We ran Stillinger-Weber (force field) on ordered HgS0.4Se0.6 [I-4m2] and found that its shear modulus (Hill average) is 20.73 GPa, its Young's modulus (Hill average) is 55.52 GPa, its elastic constant C11 is 88.05 GPa, its elastic constant C12 is 37.83 GPa, its elastic constant C13 is 47.26 GPa and its elastic constant C33 is 78.18 GPa.

We ran PBEsol on ordered ZnSe0.2Te0.8 [R3m] and found that its bulk modulus is 52 GPa.

We ran HSE06 on NaO3Ta [Cmmm] and found that its theoretical smallest direct gap is 4.444 eV. Measurements on NaO3Ta (perovskite, Pnma) find a band gap of 4.0 eV (powder, solid-state synthesis at 850 °C).

We ran PBEsol on AuLiCuPSe4 [I-4] (+1.5% uniaxial strain along [001]) (remark: without LO-TO splitting) and found that its top optical phonon is 379 cm-1.

When C2F4LuSc3 [Cm] is calculated with r2SCAN+D3(BJ), the density is 5.086 g/cm³, the mean distance to the nearest neighbour is 2.221 Å, the lattice constant a is 14.26 Å, the lattice constant b is 3.307 Å, the lattice constant c is 5.724 Å and the β of the conventional cell is 97.65 °.

We ran HSE06 on BiNbO4 [C2] and found that its onset of strong absorption (10 per μm) is 4.795 eV, its reflectance at 589 nm is 13.72 %, its refractive index at 589 nm is 2.176, its extinction coefficient at 589 nm is 0.000, its refractive index at 193 nm is 2.537 and its extinction coefficient at 193 nm is 1.503.

When 15R-CSi [R3m] (external pressure of 5 GPa) is calculated with PBEsol, the lowest optical phonon at the zone centre (negative if imaginary) is 161.4 cm⁻¹, the mean electronic relative permittivity is 7.133, the long-wavelength refractive index (mean over directions) is 2.671 and the birefringence (extraordinary less ordinary index) is 0.052. In the lab, CSi (15-layer polytype, R3m) shows a size of the birefringence of 0.0474 (doped, at 584 nm, interference fringes in a prism). In the lab, CSi (15R, R3m) at ambient pressure shows an electronic permittivity of 6.52 (in the basal plane, 300 K) and a refractive index of 2.65 (in the basal plane).

We ran MACE-MPA-0 (machine-learned potential) on ordered Ba0.5Ca0.5S2 [P2/c] and found that its shear modulus (Hill average) is 11.77 GPa, its Young's modulus (Hill average) is 31.98 GPa, its highest zone-centre vibration of the computed cell is 465.3 cm⁻¹, its Poisson's ratio (Hill average) is 0.359, its longitudinal speed of sound in a polycrystal is 4.128 km/s and its transverse speed of sound in a polycrystal is 1.939 km/s.

We ran r2SCAN+rVV10 on InTi3 [I4/mmm] and found that its density of states within about 0.2 eV of the Fermi level is 0.796 states/eV per atom and its mean Fermi velocity is 2.720 10⁵ m/s.

We ran r2SCAN-L on AuMg2Rh [Fm-3m] (in the unit cell of Mg2AuAg) and found that its density of states within about 0.2 eV of the Fermi level is 0.526 states/eV per atom and its mean Fermi velocity is 5.957 10⁵ m/s.

When CuGa3P2S2 [P-4m2] is calculated with SG4, the volume is 19.1 Å³/atom.

We ran PBEsol on AgSb3 [P4/mmm] and found that its theoretical band gap is 0.00 eV.

We ran WC on NiPtV6 [Pm-3] and found that its density of states within about 0.2 eV of the Fermi level is 1.416 states/eV per atom.

We ran vdW-DF2 on ordered Ba0.5Sr0.5CaSb [I4mm] and found that its highest zone-centre vibration of the computed cell is 204.4 cm⁻¹.

When wurtzite BeO [P63mc] (+1.5% biaxial strain in the (11-20) plane) is calculated with LDA, the volume is 6.9 Å³/atom. Experimentally, unstrained BeO (P63mc) has a volume of 6.90 Å³/atom (diffraction).

We ran LDA on Ba3Y [Cmmm] and found that its density of states within about 0.2 eV of the Fermi level is 1.188 states/eV per atom and its mean Fermi velocity is 2.578 10⁵ m/s.

When GeSe2 [I4_1/amd] is calculated with AM05, the volume is 21.0 Å³/atom.

We ran PET-OMat-S (machine-learned potential) on AsGa2InN2 [P3m1] (external pressure of 5 GPa) and found that its volume is 16.0 Å³/atom.

When TiSiC2 [P3m1] (at 12 GPa) is calculated with HSE06, the volume is 10.9 Å³/atom.

We ran r2SCAN on PbV2O6 [C222] and found that its volume is 14.8 Å³/atom.

When BHfInTi2 [P4/mmm] is calculated with BEEF-vdW, the theoretical band gap is 0.00 eV.

We ran PET-OMat-S (machine-learned potential) on corundum O3V2 ((11-20)-plane biaxial strain: +2%) (remark: doubtful: it relaxed to a cell whose proportions differ from the given one's by over 8%) and found that its energy relative to the unstrained cell is 6.723 meV/atom and its mean in-plane stress, positive in tension is 5.001 GPa.

When SrSnSb2O8 [C2/m] is calculated with r2SCAN, the volume is 15.2 Å³/atom.

When C3TaTi5 [R3] is calculated with MS0, the density of states within about 0.2 eV of the Fermi level is 0.875 states/eV per atom.

We ran optB88-vdW on AlAuC2Nb4 [P-6m2] and found that its density of states within about 0.2 eV of the Fermi level is 0.383 states/eV per atom.

We ran PBEsol on Mg2O4Pt [Pbam] and found that its bulk modulus is 164 GPa.

We ran PBEsol on orthorhombic InO4V ((100)-plane biaxial strain: -0.75%) and found that its theoretical smallest direct gap is 3.125 eV.

We ran PBEsol on CuInSn [P63mc] and found that its bulk modulus is 66 GPa.

When ScV2N2 [Immm] is calculated with r2SCAN, the electron-phonon coupling constant λ is 0.414 and the electrons' mean free path at 300 K is 6.198 nm.

When Ag2InZr [P2/m] is calculated with PET-OMat-S (machine-learned potential), the energy of formation is -0.08 eV/atom.

We ran PBEsol on O6SnSr2Zr [Pm] and found that its shear modulus (Hill average) is 27.70 GPa, its Young's modulus (Hill average) is 73.41 GPa, its Poisson's ratio (Hill average) is 0.325, its longitudinal speed of sound in a polycrystal is 4.939 km/s and its transverse speed of sound in a polycrystal is 2.514 km/s.

We ran mBEEF on La7Zn [Fm-3m] and found that its volume is 32.2 Å³/atom.